formula; symmetry; observed; method; compression modulus [GPa]
AsBiO4; Cmcm; -; CHGNet 0.3.0 (machine-learned potential); 43
FeCoNi; I4mm; FeCoNi (alloy, Fm-3m): bulk modulus 177 GPa (from single-crystal sound velocities); MEAM (force field); 193
4H-silicon; -; Si (diamond, Fd-3m): bulk modulus 99 GPa; MEAM (force field); 101
PbFe2HfO6; R3; -; PET-OMat-S (machine-learned potential); 131